First-principles data

Zr10V3Ge (P63/mmc) / DFT-PBE / volume 20.9 Å³ per atom
FeSn₂ (#69), -1% strain applied along the [001] axis / CHGNet 0.3.0 (machine-learned potential) / volume 19.3 Å³ per atom [observed: unstrained FeSn2 (I4/mcm): volume = 18.92 Å³/atom (295 K, diffraction)]
Y2HfGeO7 (Cm) / r2SCAN+rVV10 / volume 12.2 Å³ per atom
CdMg₃O₄ (#156) / HSE06@PBE / computed smallest direct gap 2.565 eV
WMoO₆ (#99), ε_biax = +2% in the (001) plane, all other strains zero / HSE06@PBE / computed band gap 1.76 eV
Sr2ZrSnO6 (I4/m), +2% biaxial strain in the (110) plane / hybrid DFT (HSE06) / computed smallest direct gap 5.664 eV
rhombohedral LaAlO₃, +1% strain applied along the [0001] axis / vdW-DF / energy relative to the unstrained cell 1.187 meV/atom / uniaxial stress, positive in tension 3.276 GPa
β-PtI₂ (#14) / rev-vdW-DF2 / volume 31.9 Å³ per atom